Computed values

| compound | symmetry | experimental value | method | theoretical band gap [eV] |
|---|---|---|---|---|
| Al₃B₅N₈ | Pmm2, no. 25 | - | HSE06@PBE | 4.27 |
| Y2CuGa8 | P4/mmm | - | DFT (PBEsol) | 0.00 |
| GaPI | P3̄m1, no. 164 | - | rev-vdW-DF2 | 0.00 |
| K₂As₂SnS₆ | P3̄, no. 147 | optical gap 1.89 eV (at an unstated temperature, by diffuse reflectance, on a powder) | GW (G0W0 from PBE) | 2.18 |